r²SCAN gives CsIOF₄ (Pnma) a calculated least direct gap of 5.65 eV.
r²SCAN+U predicts that Pb3V2O8 (R-3m) (no spin) has a calculated least direct gap of 3.46 eV.
r²SCAN gives AlOs₂Ho₂ (Immm) a volume of 20.1 Å³/atom.
r²SCAN predicts that ZrFe3Ge2 (P6/mmm) has a density of 7.66 g/cm³, an energy above competing phases of 84 meV/atom, a cohesive energy of 4.83 eV/atom and a states at Fermi level of 0.24 per eV per atom.
r²SCAN predicts that ScPdZn2 (Fm-3m) has a shear modulus of 35.5 GPa and a Young's modulus of 96.9 GPa.
r²SCAN gives the (011̄5) face of Rh₁₀GeAs₄ (R3̄m) a work function of 4.63 eV.
r²SCAN gives CdI2-type hafnium(IV) selenide an electronic permittivity by r2SCAN of 9.50. In experiments on HfSe2 (P-3m1), the electronic permittivity is 8.05 (in the basal plane, infrared reflectivity).
HSE06 gives ferroelectric orthorhombic zirconium oxide a calculated least direct gap of 5.64 eV. In experiments on ZrO2 (monoclinic, P21/c), the smallest direct gap is 5.3 eV (electron energy loss spectroscopy).
HSE06 predicts that TiHfPb₂O₆ (I4mm) has a calculated least direct gap of 3.87 eV and a calculated band gap with spin-orbit coupling of 3.13 eV.
HSE06 gives VMg₄O₅ (I4/m) a largest atomic moment of 2.20 μB, a magnetisation of 0.00 T and a lead of parallel spins over the best other order of -41 meV per magnetic atom.
r²SCAN gives LaCa₂GeN (P4/mmm) a formation energy of -1.08 eV/atom.
r²SCAN predicts that HgAgO₂ (C2/m) has a largest atomic moment of 0.29 μB, a magnetisation of 0.00 T, a size of the spin polarisation at Fermi level of 0.00 % and a lead of parallel spins over the best other order of -9 meV per magnetic atom.
r²SCAN+rVV10 predicts that ZrTi2Ga5 (I4/mmm) (remark: metallic, and in good metals electrons carry most of the heat) has a Debye mean of the sound speeds of 3.76 km/s, a highest sound speed in any direction of 5.91 km/s, a lowest sound speed in any direction of 2.96 km/s, an acoustic impedance of a polycrystal of 39.6 MRayl and a least lattice thermal conductivity at 300 K by Cahill's model of 0.96 W/(m K).
DD-RSH-CAM with spin-orbit coupling gives Sr₂SiS₄ (P2₁/m) a calculated band gap of 4.74 eV. As measured, Sr2SiS4 (P21/m) has an optical gap of 4.35 eV (roughly, the onset of absorption, at an unstated temperature, by diffuse reflectance, on a powder).
r²SCAN+rVV10 gives Pr₆SiP₄ (Cmcm) a volume of 27.7 Å³/atom.
the study of doping limits (r²SCAN+rVV10, against HSE06's band edges) gives Al₂TeSe₄ (I4/m) a n-type doping limit below the conduction-band bottom of 0.90 eV and a p-type doping limit above the valence-band top of 0.07 eV.